Ruddlesden-Popper Sr2HfO4 (I4/mmm)
functional: SCAN
computed band gap: 4.19 eV

indium monotelluride (C2/m, #12), (001) plane strained biaxially by -1.5%
functional: HSE06@PBE
remark: doubtful: the step to a band edge, which was taken from another method's bands, may not hold here
computed band gap: 0.51 eV
experimental value: unstrained InTe (I4/mcm): band gap 0.22 eV (polycrystal, optical absorption)